First-principles data

## C5FeSe5 [C2/c]
MGGAC results
calculated E_g^dir: 2.024 eV

## MgCdZnSe3 [Imm2]
DFT (PBEsol) results
lowest zone-center optical phonon frequency (negative if imaginary): 45.78 cm^-1

## HfPdNiAl [F-43m]
MACE-MPA-0 (machine-learned potential) results
remark: without LO-TO splitting
highest Γ-point phonon frequency: 248 cm^-1

## Y3CoTe [P21/m], under +4.5% shear between [010] and [100]
DFT (r2SCAN) results
DOS within ~0.2 eV of E_F: 0.642 states/eV per atom
energy relative to the unstrained structure: 5.952 meV per atom
shear stress τ: 1.604 GPa

## In2AlGaSe4 [P1], (010) in-plane biaxial strain of +1.6%, no out-of-plane cell relaxation
DFT (PBEsol) results
mean distance to the closest neighbouring atom: 2.578 Å
d_min(Al–first shell): 2.412 Å
distance from Al to its farthest first-shell neighbor: 2.441 Å

## Ba2ZnAsBi [P21/m], ε_biax = -1% in the (010) plane
hybrid DFT (HSE06) results
unit-cell parameter a: 7.919 Å
b: 4.729 Å
lattice constant c: 10.01 Å
calculated density: 5.770 g/cm3
mean distance to the closest neighbouring atom: 2.774 Å
d_min(Bi–first shell): 2.798 Å

## Rh7Zn [Fm-3m]
DFT (PBEsol) results
Poisson's ratio (Hill): 0.280
speed of sound (longitudinal, polycrystalline): 6.142 km s⁻¹
transverse sound velocity v_t of the polycrystalline aggregate: 3.394 km s⁻¹
Debye characteristic temperature from elastic data: 473.3 K

## Sc4CPb2 [I4/mmm]
PET-OMat-S (machine-learned potential) results
bulk modulus: 74 GPa

## hexagonal Mn3Sn [P63/mmc]
DFT (r2SCAN) results
volume per atom: 16.5 Å^3/atom
measured: volume 15.77 Å³/atom (diffraction)

## sodium antimony disulfide (NaSbS2) [C2/c]
DFT (LDA) results
formation energy per atom: -0.89 eV per atom

## MgO [P3m1]
DFT (PBEsol) results
volume per atom: 11.9 Å^3/atom
measured: MgO (Fm-3m): volume 9.33 Å³/atom (diffraction)

## MnFe2Al3 [Cmmm]
WC results
volume per atom: 12.0 Å^3/atom

## CaAgSb [Pnma], ε_biax = +0.5% in the (001) plane
r2SCAN+D4+SOC results
volume per atom: 24.8 Å^3/atom
measured: unstrained CaAgSb (Pnma): volume 24.75 Å³/atom (diffraction)

## Hf5Se4 [I4/m]
optB88-vdW results
volume per atom: 21.2 Å^3/atom

## HCl3 [P21/m]
HSE06+D3(BJ) results
calculated E_g^dir: 3.603 eV
median ħω of optical transitions: 11.76 eV

## InGa5Al2As8 [C2], P = 1.5 GPa
hybrid DFT (HSE06) results
volume per atom: 23.1 Å^3/atom

## Sr2Pt3LiBi4 [P-4m2]
DFT (PBEsol) results
remark: without LO-TO splitting
highest Γ-point phonon frequency: 336 cm^-1

## VCo4Ga3 [Cmmm], Cmmm order with 42% unlike pairs
r2SCAN+rVV10 results
net magnetic moment μ: 0.32 μ_B/atom

## Sn2Ge3Se2Te3 [Imm2], uniaxial strain ∥ [001]: +3%
hybrid DFT (HSE06) results
volume per atom: 28.4 Å^3/atom

## In2SnS [I-42d], +1.5% biaxial strain in the (001) plane
DFT (PBEsol) results
energy relative to the unstrained structure: 1.883 meV per atom
direction-averaged in-plane stress σ_ip (positive for tension): 0.668 GPa

## Pt2PdNi3 [P3m1]
DFT (LDA) results
remark: doubtful: it includes the strain energy of another functional's geometry
formation energy per atom: 0.08 eV per atom

## TaTi5Pt2 [P-4m2]
DFT (r2SCAN) results
formation energy per atom: -0.68 eV per atom

## Pt2Cu2Mn [R-3m], in the Pt2Cu2Al lattice
mBEEF results
net magnetic moment μ: 0.82 μ_B/atom

## Zn8Ge [I4/mmm]
hybrid DFT (HSE06) results
formation energy per atom: 0.08 eV per atom

## CuNCO [P21/m], (001) in-plane biaxial strain of +1.5%, no out-of-plane cell relaxation
DFT (LDA) results
calculated band gap: 3.13 eV

## HfZr2S6 [P-31m]
MACE-MPA-0+D3(BJ) (machine-learned potential) results
volume per atom: 21.9 Å^3/atom

## NbSn2SSe5 [P3m1]
rev-vdW-DF2 results
formation energy per atom: -0.50 eV per atom

## Cs3SF [Pm-3m]
DFT (r2SCAN) results
effective mass of electrons: 0.30 m₀

## MgSnP2O8 [C2/m]
DFT (r2SCAN) results
d_min(Mg–first shell): 1.957 Å
distance from Mg to its farthest first-shell neighbor: 2.200 Å

## B2S2O9 [C2], P = 3 GPa
MS1 results
reciprocal of the direction-averaged inverse hole effective mass: 2.461 m₀

## LiAg2VS3Se [Cm]
DFT (r2SCAN) results
volume per atom: 27.0 Å^3/atom

## Sc5SeTe4 [R-3m]
MACE-MPA-0 (machine-learned potential) results
lowest zone-center optical phonon frequency (negative if imaginary): 52.68 cm^-1